compound  space group  case  method  remark  result  expt.
junction formed by annealing 18 nm of Si containing 6×10²⁰ cm⁻³ P over a background doping of 1×10¹⁸ cm⁻³ B for 0.002 s at 1250 °C  -  -  r²SCAN solubility by mass action in a pair-diffusion simulation  -  surface concentration of electrically active dopant 33.1 10¹⁹ cm⁻³  -
Os3Cu/Os(0001) under +2% strain at 400 °C and 100 Pa  -  -  VASP (RPBE)  counted from water less hydrogen  O adsorbate energy -0.63 eV  -
MgBe2N2  P-3m1  -  r²SCAN+rVV10  -  volume per atom 8 Å³ per atom  volume = 7.70 Å³/atom (diffraction)
Mg2NiZn3  R-3m  (10-11) surface  RPBE  -  E_ads(H) from RPBE -0.11 eV; energy of adsorption of CO (GGA-RPBE) -1.24 eV; RPBE adsorption energy of H relative to that of CO 1.14 eV  -